DFT results

With r2SCAN+U, we obtain for monoclinic Fe2 O5 Te1 [P2$_{1}$/c, no. 14] a calculated energy gap of 2.5 eV.
With r2SCAN+rVV10, we obtain for triclinic P1 S1 Se3 Y1 [P$\bar{1}$, no. 2] a calculated energy gap of 1.6 eV.
Calculations on monoclinic Cs2 Te3 U1 [C2/m, no. 12] with r2SCAN+rVV10 yield a calculated energy gap of 0.7 eV.
With r2SCAN+U, we obtain for triclinic Ca1 Fe1 O14 P4 V1 [P1, no. 1] a calculated energy gap of 1.4 eV.
Calculations on monoclinic Co1 N3 Sr1 [C2/m, no. 12] with DFT (r2SCAN) yield a calculated energy gap of 0.5 eV.
With r2SCAN+rVV10, we obtain for Bi2OS2 [C2/m] a calculated energy gap of 1.6 eV. In the lab, Bi2OS2 (tetragonal layered, CeOBiS2 type, P4/nmm) shows a band gap of 0.99 eV (powder, diffuse reflectance).
With DFT (r2SCAN), we obtain for orthorhombic Cr1 Ga1 O8 Pt2 [Cmmm, no. 65] a calculated energy gap of 0.0 eV.
With r2SCAN+rVV10, we obtain for orthorhombic Ag1 In1 Se4 Sn1 [Imma, no. 74] a calculated energy gap of 0.3 eV. As measured, Ag1 In1 Se4 Sn1 (tetragonal) has a band gap of 0.94 eV.
With r2SCAN+rVV10, we obtain for ZnInAlSe4 [I-4] a calculated energy gap of 2.0 eV.
Calculations on monoclinic As3 Be2 P1 Sn2 [C2, no. 5] with DFT (r2SCAN) yield a calculated energy gap of 1.0 eV.
Calculations on monoclinic Ni1 O6 V2 [C2/c, no. 15] with r2SCAN+U yield a calculated energy gap of 2.9 eV.
Calculations on tetragonal Cu1 Ga1 Mg2 Se4 [I$\bar{4}$2m, no. 121] with DFT (r2SCAN) yield a calculated energy gap of 1.4 eV.
Calculations on rhombohedral S2 Sb2 Te1 [R3m, no. 160] with r2SCAN+rVV10 yield a calculated energy gap of 0.8 eV.
With DFT (r2SCAN), we obtain for triclinic Au1 O8 Rb1 S2 [P$\bar{1}$, no. 2] a calculated energy gap of 2.2 eV.
Calculations on monoclinic Ag1 C1 O2 [P2$_{1}$/c, no. 14] with DFT (r2SCAN) yield a calculated energy gap of 2.8 eV.
Calculations on CuInTeS [I212121] with r2SCAN+rVV10 yield a calculated energy gap of 0.2 eV.
Calculations on monoclinic O1 S2 Tb2 [P2$_{1}$/c, no. 14] with DFT (r2SCAN) (remark: 4f levels left out) yield a calculated energy gap of 2.9 eV.
With DFT (r2SCAN), we obtain for Ag3Mg2SbO6 [P3112] a calculated energy gap of 1.4 eV.
With DFT (r2SCAN), we obtain for MnV2Se4 [C2/m] a calculated energy gap of 0.5 eV.
Calculations on hexagonal C3 Si16 U20 [P6/mmm, no. 191] with DFT (r2SCAN) yield a calculated energy gap of 0.0 eV.
Calculations on monoclinic F5 In1 Mg1 [C2/c, no. 15] with DFT (r2SCAN) yield a calculated energy gap of 5.6 eV.
Calculations on cubic Lu2 Mg1 S4 [Fd$\bar{3}$m, no. 227] with DFT (r2SCAN) yield a calculated energy gap of 2.3 eV.
With r2SCAN+rVV10, we obtain for CsMgBr3 [P63/mmc] a calculated energy gap of 5.0 eV.
Calculations on CuMgCoO4 [Imma] with r2SCAN+U yield a calculated energy gap of 0.9 eV.